Simulation summary

monoclinic GeSiO₄ (C2) was studied in GGA-PBE, where its mean electron mass equals 0.61 electron masses. Within MACE-MPA-0 (machine-learned potential), Sn2GeSi5 (Cmm2) is found to have a lowest optical phonon at the zone centre (negative if imaginary) of 71.51 cm⁻¹. trigonal Fe₃Co₂Ni (P-3m1) was studied in EAM (force field), where its volume equals 11.4 Å³ per atom. Ti2Mo2Ge3Si5 (Amm2) was studied in MACE-MPA-0 (machine-learned potential), where its volume equals 14.2 Å³ per atom. Within GGA-PBEsol, monoclinic In₄PO₄I (C2/m) is found to have a calculated band gap of 0.00 eV. MnCoNi2 (Pmmm) (+1% uniaxial strain along [001]) was studied in PW91, where its density of states within about 0.4 eV of the Fermi level equals 1.188 states/eV per atom and its largest spin moment on one atom equals 2.899 μB. tetragonal RuNiAl₂ (P4/mmm) (-2% (001) biaxial strain) was studied in PET-OMat-S (machine-learned potential), where its volume equals 12.6 Å³ per atom. tetragonal NbTiN₂ (P4/mmm) was studied in DFT-LDA, where its density of states within about 0.2 eV of the Fermi level equals 0.444 states/eV per atom and its mean Fermi velocity equals 8.129 10⁵ m/s. diamond-cubic Ge (Fd-3m) was studied in DFT-LDA, where its Poisson's ratio (Hill average) equals 0.197, its Vickers hardness (empirical estimate) equals 8.334 GPa, its longitudinal speed of sound in a polycrystal equals 5.150 km/s, its transverse speed of sound in a polycrystal equals 3.162 km/s and its elastic Debye temperature equals 371.7 K. When it is measured, the Poisson's ratio is 0.278 (close to -s12/s11, cube-axis value), the Knoop hardness is 7.65 GPa, the longitudinal speed of sound is 5.41 km/s, the transverse speed of sound is 3.1 km/s (293 K) and the Debye temperature is 362 K. Within GGA-PBEsol, rhombohedral Cs₄SnGeCl₁₂ (R-3m) is found to have a bulk modulus of 11 GPa. Within r2SCAN meta-GGA, a sheet of ZrPtSe2Te2 (+1.5% biaxial strain in its plane) (remark: doubtful) is found to have an electron affinity of 4.61 eV. Within PW91, tetragonal InAlP₂ (P-4m2) (+1.6% biaxial strain in (001), no Poisson relaxation) is found to have an energy relative to the unstrained cell of 5.848 meV/atom and a mean in-plane stress, positive in tension of 2.372 GPa. γ-AgI was studied in DFT-LDA, where its energy of formation equals -0.41 eV per atom. When it is measured, the formation enthalpy is -14.91 kcal/mol (zinc blende (γ)). hexagonal TaSiC₂ (P6₃mc) (+3.6% (0001) biaxial strain) was studied in GGA-PBE, where its density of states within about 0.2 eV of the Fermi level equals 0.331 states/eV per atom. rhombohedral B₂NP (R3m) (-1% (0001) biaxial strain) was studied in GGA-PBE, where its lowest optical phonon at the zone centre (negative if imaginary) equals 302.0 cm⁻¹. tetragonal AuCu₂AsS₄ (P-42m) was studied in PET-OMat-S (machine-learned potential), where its shear modulus (Hill average) equals 19.40 GPa, its Young's modulus (Hill average) equals 53.29 GPa, its elastic constant C11 equals 87.77 GPa, its elastic constant C12 equals 63.99 GPa, its elastic constant C13 equals 61.20 GPa and its elastic constant C33 equals 83.76 GPa. Within PET-OMat-S (machine-learned potential), cubic Ti₄CN₃ (Pm-3m) (uniaxial strain ε = +1% along [110]) is found to have an energy relative to the unstrained cell of 1.232 meV/atom and a uniaxial stress, positive in tension of 4.040 GPa. Within GGA-PBEsol, monoclinic Y₂GeSiO₇ (Pm) (+2% biaxial strain in (001), no Poisson relaxation) is found to have a calculated band gap of 3.96 eV. Within DFT-LDA, Cr2BiBr2I (Pmm2) is found to have a volume of 25.8 Å³ per atom. Within PBEsol+D3, zincblende SnC (F-43m) is found to have a shear modulus (Hill average) of 89.75 GPa, a Young's modulus (Hill average) of 222.0 GPa, an elastic constant C11 of 216.9 GPa, an elastic constant C12 of 102.4 GPa and an elastic constant C44 of 121.3 GPa. cubic AgCu₂Sn (Fm-3m) (+3% (111) biaxial strain) was studied in PET-MAD-S 1.6 (machine-learned potential), where its energy relative to the unstrained cell equals 16.72 meV/atom and its mean in-plane stress, positive in tension equals 5.506 GPa. monoclinic NaFeSn₂O₆ (C2/c) was studied in GGA-PBEsol (remark: not the ground state), where its volume equals 13.9 Å³ per atom. Within GGA-PBE, monoclinic Pt₄S₃Se₃Te₂ (Pm) (+1.6% axial strain along [010] at fixed cross-section) is found to have a calculated band gap of 0.00 eV. Within WC, rhombohedral Bi (R-3m) (+1.5% shear strain between [0001] and [11-20]) (remark: doubtful: the average over energy may be far from the value at the Fermi level itself, and can even change the other way) is found to have a density of states within about 0.2 eV of the Fermi level of 0.083 states/eV per atom. BaSrHf2S6 (P-6m2) was studied in GGA-PBE, where its energy of formation equals -1.75 eV per atom. Within HSE06@PBE, orthorhombic Sn₃ZnO₄ (Pmm2) (-2.25% biaxial strain in (001), no Poisson relaxation) is found to have a calculated smallest direct gap of 2.083 eV. fluorite HfH₂ (Fm-3m) was studied in GGA-PBEsol, where its volume equals 8.5 Å³ per atom. In experiments on HfH2 (I4/mmm), the volume is 8.79 Å³/atom (diffraction). Within DFT-LDA, cubic NiCu₂ (Fm-3m) is found to have an energy of formation of 0.62 eV per atom. Within PET-OMat-S (machine-learned potential), hexagonal CaPd₅ (P6/mmm) (shear strain of +2.25% between the [11-20] and [0001] directions) is found to have an energy relative to the unstrained cell of 1.317 meV/atom and a shear stress of 1.026 GPa. monoclinic SnGe₃SSe₃ (Pm) (pressurized to 2 GPa) was studied in revTPSS, where its calculated smallest direct gap equals 0.834 eV. orthorhombic Ni₂GeSi (Pmn2₁) (uniaxial strain ε = -1% along [100]) was studied in GGA-PBE, where its density of states within about 0.2 eV of the Fermi level equals 0.282 states/eV per atom, its energy relative to the unstrained cell equals 0.406 meV/atom and its uniaxial stress, positive in tension equals -0.880 GPa. Within GGA-PBEsol, trigonal Ge₃C (P3m1) (shear strain of +4.5% between the [1-100] and [0001] directions) is found to have a mean distance to the nearest neighbour of 2.113 Å, a shortest distance from Ge to its first shell of neighbours of 1.980 Å and a longest distance from Ge to its first shell of neighbours of 2.455 Å.